With r²SCAN+D3(BJ), we obtain for PtAgC4N4 (space group Cmcm) a volume of 17.8 Å³/atom. In experiments on ZnAu (Pm-3m), the volume is 15.48 Å³/atom (diffraction). Calculations on ZnAu (space group R-3m) (1 + 1 superlattice) with r²SCAN+SOC yield a volume of 15.8 Å³/atom. Calculations on Mg2Pd3Sb (space group P-3m1) with r²SCAN+SOC yield a volume of 16.6 Å³/atom. With PBEsol, we obtain for CaCuTeF (space group P4/nmm) a volume of 18.3 Å³/atom.